{"formula": "LiBi2Cl7", "sg": "P-1", "xc": "a photovoltaic cell's simulation (drift-diffusion, with HSE06's gap and AMSET on r2SCAN's bands)", "cell efficiency under the lamp [%]": 0}
{"formula": "GeIn₂Se(110) surface", "sg": "No. 122", "xc": "r2SCAN+rVV10", "ionization potential [eV]": 4.98}
{"formula": "Cs₂P₂Si", "sg": "No. 72", "xc": "LAK", "net moment [μB per atom]": 0.00}
{"formula": "Sb2AsS2", "sg": "C2/m", "xc": "the RPA on formation and cohesion (on r2SCAN's orbitals)", "cohesive energy by the RPA [eV per atom]": 2.97, "formation energy by the RPA [eV per atom]": -0.22}
{"formula": "ordered Hf₀.₅Ti₀.₅C", "sg": "No. 141", "xc": "r2SCAN", "bulk modulus [GPa]": 249}
{"formula": "Se₅Ti", "sg": "No. 63", "xc": "r2SCAN", "computed band gap [eV]": 0.00}
{"formula": "B₂C₆Ca", "sg": "No. 42", "xc": "r2SCAN+rVV10", "energy of formation [eV per atom]": -0.20}
{"formula": "lithium metaarsenate", "sg": "No. 161", "experiment": "LiAsO3 (R-3): volume 9.48 Å³/atom (diffraction)", "xc": "AFQMC on the volume (with the RPA's size correction and r2SCAN's curve)", "volume by AFQMC [Å³ per atom]": 8.38, "bulk modulus by AFQMC [GPa]": 192.9}
{"formula": "CsK2PrSb2O6", "sg": "P-3", "xc": "r2SCAN+rVV10", "density [g/cm³]": 4.52}
{"formula": "CGeMn₂Y(100) surface", "sg": "No. 63", "xc": "r2SCAN", "surface energy [J/m²]": 1.82}
{"formula": "NaS₂Sc", "sg": "No. 166", "xc": "the RPA on a second structure type (on r2SCAN's orbitals)", "relative energy of the chalcopyrite form by the RPA [meV per atom]": 264, "absolute RPA energy difference from the chalcopyrite form [meV per atom]": 264}
{"formula": "ilmenite-type manganese metatitanate", "xc": "r2SCAN+U", "shear modulus [GPa]": 69, "Young's modulus [GPa]": 183}
{"formula": "BiInTi₆", "sg": "No. 38", "xc": "PBEsol", "bulk modulus [GPa]": 116}
{"formula": "In₂K₂O₆Sn", "sg": "No. 63", "xc": "r2SCAN", "density [g/cm³]": 5.09, "cohesive energy [eV/atom]": 4.29}
{"formula": "foordite tin niobate", "xc": "r2SCAN", "density [g/cm³]": 5.67, "energy above competing phases [meV/atom]": -29, "cohesive energy [eV/atom]": 6.27}
{"formula": "BaCsF₃", "sg": "No. 161", "xc": "AFQMC on cohesion (with the RPA's size correction)", "cohesive energy by AFQMC [eV per atom]": 4.645, "share of the cohesive energy that comes from correlation [%]": 28}
{"formula": "AgCd₂Li₆(10-10) surface", "sg": "No. 166", "xc": "r2SCAN", "work function [eV]": 3.41}
{"formula": "ordered BeSiAs₀.₅P₁.₅", "sg": "No. 5", "xc": "r2SCAN", "bulk modulus [GPa]": 96}
{"formula": "calcium-ferrite-type CaGa2O4", "sg": "Pnma", "case": "(100) surface", "xc": "r2SCAN", "ionization potential [eV]": 4.36}
{"formula": "Ba₆In₄O₁₅Y₂", "sg": "No. 13", "xc": "G0W0 with spin-orbit coupling", "computed band gap [eV]": 3.96}
{"formula": "half-Heusler BiCuMg", "xc": "r2SCAN", "volume [Å³ per atom]": 21.4}
{"formula": "LiCaFeN2", "sg": "P21/c", "case": "(11-1) surface", "xc": "r2SCAN", "surface energy [J/m²]": 1.15}
{"formula": "Ti5NbC6", "sg": "C2/m", "case": "(10-1) surface", "xc": "r2SCAN", "work function [eV]": 4.20}
{"formula": "AsCl₃F₆HOSb", "sg": "No. 62", "xc": "diffusion Monte Carlo on cohesion (with LDA's fixed nodes)", "cohesive energy by diffusion Monte Carlo [eV per atom]": 3.21}
{"formula": "F₆InLiTl₂(331) surface", "sg": "No. 225", "xc": "r2SCAN", "surface energy [J/m²]": 0.35}
{"formula": "GdZnIn", "sg": "P63/mmc", "xc": "r2SCAN", "energy of formation [eV per atom]": -0.53}
{"formula": "Mo₂O₆Sc", "sg": "No. 14", "xc": "r2SCAN", "largest atomic moment [μB]": 0.14, "magnetisation [T]": 0.06, "size of the spin polarisation at Fermi level [%]": 2}
{"formula": "CaSnTe2", "sg": "R-3m", "xc": "r2SCAN+rVV10", "net moment [μB per atom]": 0.00}
{"formula": "AlCo₃Fe₂(100) surface", "sg": "No. 65", "xc": "r2SCAN", "work function [eV]": 4.89}
{"formula": "K2S3O6", "sg": "Pnma", "xc": "r2SCAN", "bulk modulus [GPa]": 19}
{"formula": "hafnium carbodiimide", "sg": "No. 60", "xc": "HSE06", "remark": "relaxed again to a b axis 13% longer than its try's", "bulk modulus in HSE06 [GPa]": 64, "shear modulus in HSE06 [GPa]": 21, "Young's modulus in HSE06 [GPa]": 57}
{"formula": "P₄Se₅(001) surface", "sg": "No. 33", "xc": "r2SCAN+D4", "surface energy [J/m²]": 0.11}